First-principles data

| Crystal | Theory | Remark | Result | measured |
|---|---|---|---|---|
| Pt2B(0001)/ZnSb(010) junction | r2SCAN+rVV10 | this method failed a lab check: work of separation | work per unit area to separate the interface into two free surfaces 2.41 J m⁻² | - |
| Ta3AlC2 MAX phase | DFT-r2SCAN | - | mean atomic volume 13.2 Å³ per atom | volume 13.32 Å³/atom (293 K, diffraction) |
| TaC(100)/Ir(100) junction | r2SCAN+rVV10 | - | work per unit area to separate the interface into two free surfaces 3.76 J m⁻²; shortest nearest-neighbor distance across the interface 2.24 angstrom; work function of TaC minus that of Ir -2.04 eV | - |
| Pm-3m RbGeI3(100) on I-42d CuInS2(110) | r2SCAN+rVV10 | - | work per unit area to separate the interface into two free surfaces 0.388 J m⁻²; shortest nearest-neighbor distance across the interface 2.44 angstrom; interface dipole 0.439 eV | - |